First-principles data

DFT (PBEsol) gives rhombohedral LiAg₃H₄F₈ (#166) a V/N of 12.4 Å³ per atom. PBE+D3(BJ) gives monoclinic BiSbTe₃ (#11) (+0.5% biaxial strain in the (001) plane) a V/N of 33.0 Å³ per atom. rev-vdW-DF2 predicts that hexagonal SrIn₂SbP (#186) has a V/N of 30.9 Å³ per atom. r2SCAN meta-GGA gives Sb (Im-3m) a V/N of 26.9 Å³ per atom. In the lab, Sb (R-3m) shows a volume of 30.21 Å³/atom (299 K, diffraction). DFT (PBE) gives rhombohedral TiVO₃ (#148) a V/N of 10.4 Å³ per atom. AM05 predicts that trigonal YScAlN₃ (#156) has a V/N of 11.3 Å³ per atom. PET-OMat-S (machine-learned potential) predicts that monoclinic ordered ZnS₀.₆Te₀.₄ (#5) (+1% uniaxial strain along [010]) has a V/N of 23.7 Å³ per atom. DFT (PBE) predicts that tetragonal ordered PbZr₀.₅Ti₀.₅O₃ (#107) (+2% uniaxial strain along [100]) has a V/N of 14.0 Å³ per atom. DFT (PBE) predicts that HgZnTe2 (P3m1) has a V/N of 33.1 Å³ per atom. AM05 predicts that ThB12 (Fm-3m) has a V/N of 8.3 Å³ per atom. MACE-MPA-0 (machine-learned potential) predicts that orthorhombic TaW₂ (#69) (-2.4% biaxial strain in the (001) plane) has a V/N of 16.4 Å³ per atom. DFT (PBE) predicts that zincblende gallium(III) antimonide (#216) (+3% biaxial strain in the (001) plane) has a V/N of 31.3 Å³ per atom. optB88-vdW gives trigonal ordered MoS₀.₅Te₁.₅ (#156) a V/N of 24.5 Å³ per atom. SevenNet-0 (machine-learned potential) gives trigonal VCrMo₂N₄ (#164) (-3.6% biaxial strain in the (0001) plane) a V/N of 8.9 Å³ per atom. PET-OMat-S (machine-learned potential) predicts that ScTiInC (P-6m2) has a V/N of 16.8 Å³ per atom. DFT (PBEsol) predicts that ZrMoN2 (P-3m1) (at 7.5 GPa) has a V/N of 10.6 Å³ per atom. DFT-LDA predicts that NiAs-type titanium monosulphide (-0.5% uniaxial strain along [0001]) has a V/N of 13.9 Å³ per atom. As measured, unstrained TiS (P63/mmc) has a volume of 15.18 Å³/atom (diffraction). SevenNet-l3i5 (machine-learned potential) predicts that cubic In₆PtGe₂O₉ (#225) (+1.5% biaxial strain in the (001) plane) has a V/N of 15.1 Å³ per atom. As measured, unstrained In6PtGe2O9 (Fm-3m) has a volume of 14.14 Å³/atom (293 K, diffraction). DFT (PBEsol) gives Nb₂CAl MAX phase (#194) a V/N of 14.3 Å³ per atom. DFT (PBEsol) predicts that Ta3Re7 (P3m1) (at 2 GPa) has a V/N of 15.5 Å³ per atom. DFT (PBE) predicts that hexagonal W₆HgSiSe₆ (#174) has a V/N of 21.2 Å³ per atom. MS2 gives rhombohedral calcium subnitride (#166) a V/N of 24.2 Å³ per atom. Experiment gives it a volume of 24.02 Å³/atom (298 K, diffraction). DFT (PBE) gives tetragonal Fe₃Pt₂Co₃ (#115) a V/N of 12.6 Å³ per atom. DFT (PBE) gives trigonal ordered In₀.₅Ga₀.₅P (#156) (at 6 GPa) a V/N of 21.9 Å³ per atom. rigid-ion Morse (force field) gives Sc2O3 (R-3c) (at 10 GPa) a V/N of 11.3 Å³ per atom. When Sc2O3 (Ia-3) at ambient pressure is measured, the volume is 11.80 Å³/atom (diffraction). r2SCAN meta-GGA gives cubic RuCoAgAl (#216) a V/N of 14.0 Å³ per atom. DFT (PBEsol) predicts that Pb3Si5C4Ge4 (P3m1) (at 5 GPa) has a V/N of 17.6 Å³ per atom. MACE-MPA-0 (machine-learned potential) predicts that orthorhombic Sr₂RhO₂S₂ (#44) (+1% biaxial strain in the (001) plane) (remark: doubtful: it relaxed to a cell whose proportions differ from the given one's by over 8%) has a V/N of 19.6 Å³ per atom. r2SCAN+rVV10 predicts that trigonal GeSi₃C₃Sn (#156) (at 6 GPa) has a V/N of 13.2 Å³ per atom. DFT (PBEsol) gives SnGe (C2/m) (+1.5% biaxial strain in the (001) plane) a V/N of 23.0 Å³ per atom. PET-MAD-S 1.6 (machine-learned potential) predicts that SrAgSeH (P4/nmm) has a V/N of 20.0 Å³ per atom. DFT (PBE) gives hexagonal CoFe (#187) (-1.5% biaxial strain in the (0001) plane) a V/N of 11.1 Å³ per atom. When unstrained CoFe (Pm-3m) is measured, the volume is 11.66 Å³/atom (diffraction).